DFT results

Formula; Space group; Functional; V/N [Å³ per atom]; expt.
BaBOF3; P21/c; rev-vdW-DF2; 13; volume = 12.93 Å³/atom (296 K, diffraction)
Sc2ON; P4/mmm; r2SCAN meta-GGA; 11; -
Pt2Na2Ge; C2/c, no. 15; vdW-DF3-opt2; 21; -
Li2Ti5Mo3O20; Pnc2; r2SCANh; 10; -
Sn2CaSrO6; R-3, no. 148; HSE06 hybrid DFT; 14; -
HoB12; Fm-3m; r2SCAN meta-GGA; 8; -
Sn3CsSiB7N7F11; P1, no. 1; HSE06 hybrid DFT; 16; -
In5Ni3Zn2Li5O15; C2, no. 5; r2SCAN meta-GGA; 10; -
NaRuO3; Pnma; r2SCAN meta-GGA; 11; -
TiBe2La2O7; P-421m, no. 113; HSE06 hybrid DFT; 12; -
Pb2SnGeTe4; Cm; r2SCAN+rVV10; 32; -
Zr2OsPtSb2; P21/m; r2SCAN meta-GGA; 20; -